1. Mg2B (P-3m1, trigonal): PET-OMat-S (machine-learned potential) volume 15.9 Å³/atom
2. MgZr3N (Pmmm): hybrid DFT (HSE06) volume 19.0 Å³/atom
3. CoPdP (P4/nmm, tetragonal): r²SCAN+rVV10 volume 12.3 Å³/atom
4. AsSeCl (P3m1, trigonal), at 1 GPa: HSE06+D3 volume 23.2 Å³/atom
5. CuNiSb2 (P-3m1, trigonal): DFT (r2SCAN) volume 18.2 Å³/atom [experiment: volume = 18.26 Å³/atom (diffraction)]
6. InGaNBi (Pmn2_1, orthorhombic): HISS volume 21.6 Å³/atom
7. CaRh2O6 (P-31m): hybrid DFT (HSE06) (remark: doubtful) volume 12.6 Å³/atom
8. Cu2CdHfSe2Te2 (Fmm2, orthorhombic), ε_biax = -0.5% in the (001) plane: DFT (r2SCAN) volume 27.0 Å³/atom